Cd2Hg3Te5 [R3m], -1% biaxial strain in the (0001) plane
functional: N12
cell volume per atom: 34.7 A^3/atom

Rh8PdPt [P4/m, No. 83]
functional: r²SCAN
cell volume per atom: 14.0 A^3/atom

Ag3AuC4N4S4 [Pm, No. 6]
functional: GGA-PBEsol
cell volume per atom: 19.9 A^3/atom

beryllium oxide [P63/m, No. 176], at 6 GPa
functional: PET-OMat-S+D3(BJ) (machine-learned potential)
cell volume per atom: 7.9 A^3/atom
measured: BeO (P63mc) at ambient pressure: volume 6.90 Å³/atom (diffraction)

BaSr2Ga [P4/mmm, No. 123]
functional: GGA-PBEsol
cell volume per atom: 40.6 A^3/atom

wurtzite-derived Mg2PN3
functional: r2SCANh
cell volume per atom: 10.7 A^3/atom
measured: volume 10.87 Å³/atom (diffraction)

ZnSi [P21/m]
functional: r²SCAN
cell volume per atom: 18.0 A^3/atom

ordered Hf0.5Ti0.5O2 [I41md, No. 109], uniaxially strained by +3.6% along [001]
functional: HSE
cell volume per atom: 11.6 A^3/atom

TaNiSi [P-6m2, No. 187]
functional: OFR2
cell volume per atom: 13.3 A^3/atom

LaZnSi [Imma, No. 74]
functional: r²SCAN
cell volume per atom: 22.5 A^3/atom

Rb2SrOsO6 [Fm-3m]
functional: r²SCAN
cell volume per atom: 16.2 A^3/atom

ordered Cd0.5Zn0.5O [P3m1, No. 156]
functional: r²SCAN
cell volume per atom: 13.9 A^3/atom

gamma-MoC [P-6m2], -2% biaxial strain in the (0001) plane
functional: DFT-LDA
cell volume per atom: 9.7 A^3/atom

mercury telluride [F-43m, No. 216], -3% (001) biaxial strain
functional: HSE
cell volume per atom: 34.6 A^3/atom
measured: unstrained HgTe (F-43m): volume 33.85 Å³/atom (diffraction)

IrCuAl2 [Fm-3m, No. 225]
functional: HISS
cell volume per atom: 13.2 A^3/atom

rutile ruthenium dioxide, +3% (110) biaxial strain
functional: DFT-LDA
cell volume per atom: 10.5 A^3/atom
measured: unstrained RuO2 (P42/mnm): volume 10.46 Å³/atom (diffraction)

CsK2Tl2H5 [C2/m, No. 12]
functional: SevenNet-l3i5 (machine-learned potential)
remark: doubtful: it relaxed to a cell whose proportions differ from the given one's by over 8%
cell volume per atom: 23.1 A^3/atom

ordered MgS0.8Te0.2 [I-4m2, No. 119]
functional: mBEEF
cell volume per atom: 24.5 A^3/atom

Sr3Ca3GeO8 [C2/m, No. 12], +1.5% (001) biaxial strain
functional: r²SCAN
cell volume per atom: 15.7 A^3/atom

Li2Be2PAs [P-6m2, No. 187]
functional: r²SCAN
cell volume per atom: 14.8 A^3/atom

TiMo5 [P-3m1]
functional: EAM (force field)
cell volume per atom: 15.9 A^3/atom

YRuGa5 [P4/mmm, No. 123]
functional: vdW-DF-C09
cell volume per atom: 18.0 A^3/atom

V2CSn MAX phase [P63/mmc, No. 194]
functional: r²SCAN
cell volume per atom: 13.5 A^3/atom

YScIn2N4 [C2/m, No. 12], +1.2% (001) biaxial strain
functional: MACE-MPA-0 (machine-learned potential)
cell volume per atom: 13.3 A^3/atom

Ba4SiGeS4Se4 [Pm, No. 6]
functional: r²SCAN
cell volume per atom: 29.4 A^3/atom

InAl4PAs4 [R3m]
functional: SevenNet-l3i5 (machine-learned potential)
cell volume per atom: 24.1 A^3/atom

MgBePb2P4 [I-4, No. 82]
functional: MS1
cell volume per atom: 23.6 A^3/atom

Ti4IrAg [P4/mmm, No. 123]
functional: optB88-vdW
cell volume per atom: 16.4 A^3/atom

HfNi5 [Cmmm, No. 65]
functional: GGA-PBEsol
cell volume per atom: 11.8 A^3/atom

Nb2Se5 [C2/m, No. 12]
functional: vdW-DF3-opt2
cell volume per atom: 33.3 A^3/atom

Sr2Cd4AlInSi2 [C2], at 0.5 GPa
functional: r²SCAN
cell volume per atom: 23.7 A^3/atom

Be4Te3O [P-43m]
functional: HSE
cell volume per atom: 17.4 A^3/atom